* rock-salt NbC [Fm-3m], at 4 GPa: PBEsol (remark: without LO-TO splitting) highest optical phonon frequency at Γ 555 cm^-1 [experiment: NbC (Fm-3m) at ambient pressure: zone-centre TO phonon = 17 THz (zone-centre optical mode, TO and LO not distinguished)]
* VNbCB [R3m, #160]: MACE-MPA-0 (machine-learned potential) (remark: without LO-TO splitting) highest optical phonon frequency at Γ 637 cm^-1
* WMoCGe [P3m1, #156]: MACE-MPA-0 (machine-learned potential) (remark: without LO-TO splitting) highest optical phonon frequency at Γ 457 cm^-1
* Ga<sub>2</sub>InP<sub>3</sub> [P3m1, #156]: PBEsol (remark: without LO-TO splitting) highest optical phonon frequency at Γ 369 cm^-1
* scheelite hafnium germanate: PET-OMAD-S (machine-learned potential) (remark: without LO-TO splitting) highest optical phonon frequency at Γ 766 cm^-1
* white tin (tin), biaxially strained by +4.5% in the (001) plane: PBEsol (remark: without LO-TO splitting) highest optical phonon frequency at Γ 99 cm^-1 [experiment: Sn (β-Sn, I41/amd): highest zone-centre phonon = 126.6 cm⁻¹ (Γ5 mode, zero-pressure value of fit to pressure data, Raman spectroscopy)]
* Al<sub>3</sub>PAs<sub>2</sub> [I-4m2, #119]: vdW-DF-cx (remark: without LO-TO splitting) highest optical phonon frequency at Γ 427 cm^-1
* rock-salt rubidium bromide, under 4.5 GPa pressure: PBE (remark: without LO-TO splitting) highest optical phonon frequency at Γ 123 cm^-1 [experiment: RbBr (Fm-3m): highest zone-centre phonon = 88 cm⁻¹ (film, far-infrared transmission)]
* In<sub>2</sub>AlNP<sub>2</sub> [Imm2, #44]: SevenNet-l3i5 (machine-learned potential) (remark: without LO-TO splitting) highest optical phonon frequency at Γ 442 cm^-1
* Ru2GeHf [P4/mmm]: r2SCAN (remark: without LO-TO splitting) highest optical phonon frequency at Γ 237 cm^-1
* Ta<sub>3</sub>Ru<sub>2</sub>Al [P4/mmm, #123]: MACE-MPA-0 (machine-learned potential) (remark: without LO-TO splitting) highest optical phonon frequency at Γ 225 cm^-1
* TiNbCN [I4<sub>1</sub>md, #109]: r2SCAN (remark: without LO-TO splitting) highest optical phonon frequency at Γ 659 cm^-1